r2SCAN predicts that Ga2NP (space group R3m) (at 6 GPa) has a calculated band gap of 0.00 eV.
r2SCAN gives fcc Ag a K_0 of 104 GPa. As measured, it has a bulk modulus of 103.6 GPa (fcc, 298 K).
MACE-MPA-0 (machine-learned potential) predicts that RuCoAl2 (space group Fm-3m) has a lowest optical phonon frequency at Γ (imaginary shown as negative) of 219.6 cm^-1.
PBE gives ScB5P (space group P4mm) a formation energy from the elements of 0.04 eV per atom.
PBE0@PBE predicts that alpha-SnSe (under uniaxial strain of +1.5% in the [010] direction) has a calculated minimum direct band gap of 1.804 eV. Measurements on unstrained SnSe (orthorhombic (GeS-type, Pnma)) find a smallest direct gap of 1.07 eV (single crystal, 20 K, photoreflectance).
MACE-MPA-0 (machine-learned potential) gives Ga5As4Sb (space group Cm) a mean atomic volume of 24.8 Å^3/atom.
PBEsol predicts that IrCo2Ni (space group P21/m) has a mean atomic volume of 11.5 Å^3/atom.
PBE0 gives MgMnTe2 (space group P3m1) (on the lattice of MgZnTe2) a maximum spin magnetic moment on a single atom of 4.471 Bohr magnetons.
PBE+U predicts that CaGeCrO4 (space group Pnma) has a lattice constant a of 11.31 Å, a b-axis length of 6.572 Å and a cell parameter along the c axis of 5.227 Å.
MEAM (force field) gives MnCo3 (space group P4/mmm) (+2% biaxial strain in the (001) plane) a strain energy of 2.890 meV/atom and an average of the two in-plane principal stresses (tension taken as positive) of 2.256 GPa.
PBE+U gives LiMnInF6 (space group P321) a lattice constant a of 9.172 Å and a cell parameter along the c axis of 4.846 Å. When it is measured, a = 8.847, c = 4.78 Å.
PET-OMat-S (machine-learned potential) gives ZrHf4N5 (space group I4/mmm) a C44 of 103.1 GPa, a VRH Poisson's ratio of 0.274, a speed of sound (longitudinal, polycrystalline) of 5.898 km/s, a polycrystalline transverse sound velocity of 3.289 km/s and an elastic Debye temperature θ_D of 479.7 K.
PBE+D3(BJ) gives HfSnS4 (space group C2/m) (under uniaxial strain of -3.6% in the [001] direction) a lattice constant a of 13.05 Å, a b-axis length of 3.654 Å, a cell parameter along the c axis of 6.129 Å, a crystallographic density D_x of 5.380 g/cm³, an average distance from each atom to its closest neighbor of 2.548 Å and a minimum distance from Hf to its nearest neighbors of 2.541 Å.
MACE-MPA-0 (machine-learned potential) gives CaAgAs (space group P63/mmc) (on the lattice of SrAgAs) a G_H of 16.21 GPa, an aggregate Young's modulus Y (VRH) of 41.46 GPa, a C11 of 76.28 GPa, a C12 of 42.06 GPa, a C13 of 11.66 GPa and a C33 of 34.68 GPa.
Tersoff (force field) predicts that Ge3Si (space group P3m1) (-2.25% biaxial strain in the (0001) plane, other dimensions held) has a strain energy of 15.18 meV/atom and an average of the two in-plane principal stresses (tension taken as positive) of -5.166 GPa.
r2SCAN predicts that AlB2-type HfB2 (space group P6/mmm) (under uniaxial strain of -0.8% in the [0001] direction) has a mean atomic volume of 9.8 Å^3/atom. In the lab, unstrained HfB2 (P6/mmm) shows a volume of 9.90 Å³/atom (diffraction).
PBEsol gives WMoN2 (space group P-6m2) ((0001)-plane biaxial strain: -1.2%) a DOS near E_F (about ±0.4 eV) of 0.467 states/eV per atom, a strain energy of 6.746 meV/atom and an average of the two in-plane principal stresses (tension taken as positive) of -7.844 GPa.
PET-OMat-S (machine-learned potential) gives ZrSiC2 (space group P63mc) a K_0 of 153 GPa.
PBEsol gives In2AlPAs2 (space group Cm) (at 4 GPa) an electron band mass of 0.06 mₑ.
PBEsol predicts that TiGe2S2O4 (space group P1) has a formation energy from the elements of -1.55 eV per atom.
MACE-MPA-0 (machine-learned potential) predicts that Sr6SnGeO2 (space group Imm2) has a formation energy from the elements of -1.52 eV per atom.
PBE+U gives HfTi3O8 (space group P2/m) ((100)-plane biaxial strain: -1.5%) (remark: doubtful) an electron band mass of 0.81 mₑ.
PBEsol gives SrZn2 (space group P6/mmm) (at 3 GPa) (remark: doubtful) a DOS near E_F (about ±0.2 eV) of 0.723 states/eV per atom.
r2SCAN predicts that W3SO12 (space group Pmmm) has a DOS near E_F (about ±0.4 eV) of 0.194 states/eV per atom.
PET-OMat-S (machine-learned potential) gives Ni5CuSn6 (space group P-3m1) a formation energy from the elements of -0.21 eV per atom.
r2SCAN predicts that Hf2Ti3B2C3 (space group Cm) (remark: doubtful: it includes the strain energy of another functional's geometry) has a formation energy from the elements of -0.77 eV per atom.
PET-MAD-S 1.6 (machine-learned potential) predicts that zinc-blende SiGe ((001)-plane biaxial strain: -0.75%) (remark: without LO-TO splitting) has a highest optical phonon frequency at Γ of 417 cm^-1. As measured, Si0.5Ge0.5 (diamond-type random alloy, Fd-3m) has a highest zone-centre phonon of 490 cm⁻¹ (film, 300 K, Raman scattering).
PBE gives Al5P4As (space group I-4) ((001)-plane biaxial strain: -1%) an electron band mass of 0.32 mₑ.
PW91 gives La5YO9 (space group P3m1) a calculated minimum direct band gap of 3.874 eV.
MACE-MPA-0 (machine-learned potential) predicts that Ga4HfO8 (space group C2/m) has a mean atomic volume of 12.2 Å^3/atom.
PBEsol predicts that BaSrTi2O6 (space group P4/mmm) ((100)-plane biaxial strain: +0.75%) has a calculated minimum direct band gap of 2.012 eV. Experimentally, BaSrTi2O6 (alloy, Pm-3m) has a smallest direct gap of 3.96 eV (film, optical transmittance).
WC predicts that Hf3Co3GeSi2 (space group P-6) (remark: doubtful: it includes the strain energy of another functional's geometry) has a formation energy from the elements of -0.80 eV per atom.